GGA-PBE gives WMoGe2Si2 (space group P4mm) (-0.5% [110] uniaxial strain) a mean transverse strain of 0.075 %.

GGA-PBEsol gives Ni4GeSi3 (space group Pm) ((001) biaxial strain, ε = +2.4%) a longest distance from Ni to its first shell of neighbours of 2.841 Å and a strain normal to the (001) plane of -2.657 %.

GGA-PBE gives RbTaO3 (space group Amm2) a density of 7.611 g/cm³, a mean distance to the nearest neighbour of 2.126 Å, a lattice constant a of 4.047 Å, a lattice constant b of 5.815 Å, a lattice constant c of 5.831 Å and a mean distance from the Rb site to its 12 nearest neighbours of 2.896 Å.

GGA-PBEsol predicts that Hf2CoRu2Si4 (space group Imm2) has a volume of 15.4 Å³ per atom.

LDA predicts that tetragonal perovskite PbTiO3 ((110) biaxial strain, ε = -0.8%) has a hole mass (harmonic mean over directions) of 0.427 m_e, an energy relative to the unstrained cell of 1.124 meV/atom and a mean in-plane stress, positive in tension of -1.888 GPa.

revPBE predicts that bcc Fe (Fmmm symmetry prior to relaxation) (remark: doubtful: it includes the strain energy of another functional's geometry) has an energy relative to the hcp structure of -137.6 meV/atom.

SevenNet-l3i5 (machine-learned potential) predicts that Ni9GaAl2 (space group P4/mmm) has a shear modulus (Hill average) of 71.85 GPa, a Young's modulus (Hill average) of 191.6 GPa, an elastic constant C11 of 246.6 GPa, an elastic constant C12 of 165.4 GPa, an elastic constant C13 of 164.5 GPa and an elastic constant C33 of 245.4 GPa.

PBE0@PBE gives Ga3AlN4 (space group P-43m) a calculated smallest direct gap of 4.309 eV. Experiment gives Ga3AlN4 (alloy, P63mc) a band gap of 3.95 eV (film, 106 nm, 300 K, spectroscopic ellipsometry).

r²SCAN gives LiBO2 (space group P21/c) ((001) biaxial strain, ε = -0.5%) a mean electron effective mass of 0.63 electron masses.

GGA-PBE gives Ag3Cu3Sn2 (space group Pmm2) (-0.5% biaxial strain in the (001) plane) a density of states within about 0.2 eV of the Fermi level of 0.269 states/eV per atom.

PET-OMAD-S (machine-learned potential) gives ZnCdSeTe (space group P3m1) ((11-20) biaxial strain, ε = +2%) an energy relative to the unstrained cell of 5.649 meV/atom and a mean in-plane stress, positive in tension of 1.609 GPa.

r2SCAN+D3(BJ) gives SnZnO2 (space group Pm) (4 GPa) a longest distance from Zn to its first shell of neighbours of 2.102 Å and a change in volume of -6.079 %.

GGA-PBE predicts that Ag2CuSn (space group Pmm2) (at 20 GPa) has a density of states within about 0.2 eV of the Fermi level of 0.233 states/eV per atom.

PBE+D3(BJ) gives Sb4OSe4Te (space group Cm) ((100) biaxial strain, ε = -1%) a lattice constant a of 19.89 Å, a lattice constant b of 3.928 Å, a lattice constant c of 6.739 Å, a density of 6.023 g/cm³, a mean distance to the nearest neighbour of 2.635 Å and a shortest distance from Te to its first shell of neighbours of 2.932 Å.

GGA-PBE predicts that ZrCoAs (space group P42/mmc) has a density of states within about 0.4 eV of the Fermi level of 0.729 states/eV per atom and an energy relative to the F-43m order of 439.6 meV/atom.

PET-MAD-S 1.6 (machine-learned potential) predicts that Hg2AsI (space group R3m) has a lowest optical phonon at the zone centre (negative if imaginary) of 14.14 cm⁻¹.